Computed values

At the vdW-DF3-opt2 level, α-arsenic shows an isotropic shear modulus of 32.4 GPa, an isotropic Young's modulus of 79.4 GPa, an isotropic Poisson's ratio of 0.224, an elastic constant C11 of 132 GPa, an elastic constant C12 of 42.2 GPa and an elastic constant C13 of 29.1 GPa. In experiments on As (R-3m), the Young's modulus is 75.8 GPa, the C11 is 130 GPa (trigonal, single crystal, 298 K), the C12 is 30.3 GPa (single crystal, ultrasonic pulse echo) and the C13 is 64.3 GPa (single crystal, ultrasonic pulse echo).

According to r2SCAN+U, Ca3Fe2Si3O12 (Ia-3d) has an isotropic shear modulus of 87.8 GPa, an isotropic Young's modulus of 222 GPa, an isotropic Poisson's ratio of 0.262, an elastic constant C11 of 285 GPa, an elastic constant C12 of 90.1 GPa and an elastic constant C13 of 90.1 GPa. As measured, it has a shear modulus of 90 GPa (andradite, garnet, single crystal, 298 K, 96 mol% andradite), a C11 of 289 GPa (andradite, garnet, single crystal, 298 K, 96 mol% andradite) and a C12 of 92 GPa (andradite, garnet, single crystal, 298 K, 96 mol% andradite).